r²SCAN run on Al2PSb (R3m), at 4 GPa finished: lattice constant a = 4.039 Å, lattice parameter c = 19.95 Å, calculated density = 3.654 g/cm³, mean nearest-neighbour (NN) spacing = 2.412 Å, shortest Sb nearest-neighbour distance = 2.554 Å, maximum first-shell bond length around antimony = 2.615 Å
r²SCAN run on CGaV2 MAX phase, -1.5% biaxial strain in the (0001) plane finished: lattice constant a = 2.874 Å, lattice parameter c = 12.93 Å, calculated density = 6.593 g/cm³, mean nearest-neighbour (NN) spacing = 2.172 Å, shortest Ga nearest-neighbour distance = 2.689 Å, maximum first-shell bond length around gallium = 2.874 Å [expt.: unstrained CGaV2 (MAX phase, P63/mmc): a = 2.93, c = 12.84 Å; unstrained CGaV2 (P63/mmc): density = 6.39 g/cm³ (theoretical density from lattice parameters)]
r2SCAN+D3(BJ) run on zirconium monotelluride (ZrTe) (P4/nmm) finished: lattice constant a = 3.783 Å, lattice parameter c = 7.005 Å, calculated density = 7.248 g/cm³, mean nearest-neighbour (NN) spacing = 2.935 Å, average distance from Te to its 5 nearest neighbors = 2.954 Å
r²SCAN run on Cl6K2RbSc (R-3), +0.5% uniaxial strain along [11-20] finished: lattice constant a = 7.847 Å, lattice parameter c = 18.02 Å, calculated density = 2.175 g/cm³, mean nearest-neighbour (NN) spacing = 2.701 Å, shortest Cl nearest-neighbour distance = 2.501 Å, maximum first-shell bond length around chlorine = 2.503 Å
r²SCAN run on CaCuNiSi2 (I-4m2) finished: lattice constant a = 4.014 Å, lattice parameter c = 9.661 Å, calculated density = 4.660 g/cm³, mean nearest-neighbour (NN) spacing = 2.486 Å
r²SCAN run on Ti2Co3NiAl6 (I4mm), at 1.5 GPa finished: lattice constant a = 3.964 Å, lattice parameter c = 19.54 Å, calculated density = 5.336 g/cm³, mean nearest-neighbour (NN) spacing = 2.504 Å, shortest Co nearest-neighbour distance = 2.436 Å, maximum first-shell bond length around cobalt = 2.458 Å
r²SCAN run on BaMgO6SrW (F-43m), at 5 GPa finished: lattice constant a = 7.935 Å, calculated density = 7.033 g/cm³, mean nearest-neighbour (NN) spacing = 2.110 Å, shortest Mg nearest-neighbour distance = 2.047 Å, maximum first-shell bond length around magnesium = 2.047 Å, relative volume change = -3.215 %
HSE06 run on BrMgS2Sb (C2/m) finished: lattice constant a = 12.80 Å, b-axis length = 3.827 Å, lattice parameter c = 9.769 Å, calculated density = 4.029 g/cm³, mean nearest-neighbour (NN) spacing = 2.536 Å, angle β between the conventional lattice vectors a and c = 91.63 degrees
r²SCAN run on As3In4Sb (Pm-3m) finished: lattice constant a = 5.799 Å, calculated density = 6.861 g/cm³, mean nearest-neighbour (NN) spacing = 2.900 Å
r²SCAN run on CdIn2O6Sn (R3), -1.5% uniaxial strain along [1-100] finished: lattice constant a = 5.463 Å, lattice parameter c = 14.69 Å, calculated density = 7.228 g/cm³, mean nearest-neighbour (NN) spacing = 2.098 Å, shortest Cd nearest-neighbour distance = 2.198 Å, maximum first-shell bond length around cadmium = 2.490 Å
HSE06 run on Ba3O8Sb2 (R-3m), -2.4% biaxial strain in the (0001) plane finished: lattice constant a = 5.960 Å, lattice parameter c = 21.63 Å, calculated density = 5.864 g/cm³, mean nearest-neighbour (NN) spacing = 2.041 Å, shortest Sb nearest-neighbour distance = 1.863 Å, maximum first-shell bond length around antimony = 1.867 Å
PBEsol run on Al3NbTi2 (P-6m2) finished: lattice constant a = 2.873 Å, lattice parameter c = 13.84 Å, calculated density = 4.524 g/cm³, mean nearest-neighbour (NN) spacing = 2.832 Å
r²SCAN run on AsSc2Se (P4/mmm) finished: lattice constant a = 3.864 Å, lattice parameter c = 5.458 Å, calculated density = 4.967 g/cm³, mean nearest-neighbour (NN) spacing = 2.729 Å
r²SCAN run on AgAuIn2O4 (P-6m2), at 4 GPa finished: lattice constant a = 3.258 Å, lattice parameter c = 12.47 Å, calculated density = 8.672 g/cm³, mean nearest-neighbour (NN) spacing = 2.079 Å, average distance from the Ag site to its 2 nearest neighbors = 2.065 Å
PBEsol run on Ga2PSb (C2/m) finished: lattice constant a = 6.388 Å, b-axis length = 3.657 Å, lattice parameter c = 7.053 Å, calculated density = 6.158 g/cm³, mean nearest-neighbour (NN) spacing = 2.619 Å, angle β between the conventional lattice vectors a and c = 107.0 degrees
HSE06 run on NOP (Cc), +3% biaxial strain in the (001) plane finished: lattice constant a = 6.818 Å, b-axis length = 6.826 Å, lattice parameter c = 4.656 Å, calculated density = 2.530 g/cm³, mean nearest-neighbour (NN) spacing = 1.564 Å, shortest N nearest-neighbour distance = 1.550 Å
rVV10 run on MoS6TaTi (P3m1) finished: lattice constant a = 3.316 Å, lattice parameter c = 18.23 Å, calculated density = 4.946 g/cm³, mean nearest-neighbour (NN) spacing = 2.464 Å
r²SCAN run on orthorhombic ZnSiN2 (Pna21), +0.5% biaxial strain in the (001) plane finished: lattice constant a = 5.261 Å, b-axis length = 6.285 Å, lattice parameter c = 5.010 Å, calculated density = 4.871 g/cm³, mean nearest-neighbour (NN) spacing = 1.817 Å, shortest Zn nearest-neighbour distance = 2.036 Å [expt.: ZnSiN2 (Pna21): a = 5.246, b = 6.28, c = 5.022 Å (powder XRD, on the paper's own axes)]
r2SCAN+D3(BJ) run on rhombohedral tungsten disulfide, at 0.5 GPa finished: lattice constant a = 3.167 Å, lattice parameter c = 18.40 Å, calculated density = 7.729 g/cm³, mean nearest-neighbour (NN) spacing = 2.403 Å, shortest S nearest-neighbour distance = 2.403 Å, maximum first-shell bond length around sulfur = 2.404 Å [expt.: WS2 (3R, R3m) at ambient pressure: a = 3.149, c = 18.434 Å, density = 7.73 g/cm³]
r²SCAN run on AlOSc3 (Pm-3m) finished: lattice constant a = 4.371 Å, calculated density = 3.537 g/cm³, mean nearest-neighbour (NN) spacing = 2.367 Å, average distance from Al to its 12 nearest neighbors = 3.091 Å
PBEsol run on Ga3LaPt (Fmm2) finished: lattice constant a = 6.119 Å, b-axis length = 6.131 Å, lattice parameter c = 10.45 Å, calculated density = 9.202 g/cm³, mean nearest-neighbour (NN) spacing = 2.618 Å, average distance from Pt to its 5 nearest neighbors = 2.484 Å
r²SCAN run on Al7La2Mg (P-4m2) finished: lattice constant a = 4.393 Å, lattice parameter c = 11.31 Å, calculated density = 3.735 g/cm³, mean nearest-neighbour (NN) spacing = 2.765 Å
r²SCAN run on Cs3RbTe2 (P-4m2), -0.75% biaxial strain in the (001) plane finished: lattice constant a = 6.226 Å, lattice parameter c = 8.930 Å, calculated density = 3.547 g/cm³, mean nearest-neighbour (NN) spacing = 3.820 Å, shortest Rb nearest-neighbour distance = 3.799 Å, maximum first-shell bond length around rubidium = 3.799 Å
r²SCAN run on In2Mg2O5 (R3m) finished: lattice constant a = 3.449 Å, lattice parameter c = 33.86 Å, calculated density = 5.115 g/cm³, mean nearest-neighbour (NN) spacing = 2.017 Å, shortest Mg nearest-neighbour distance = 1.954 Å, maximum first-shell bond length around magnesium = 2.059 Å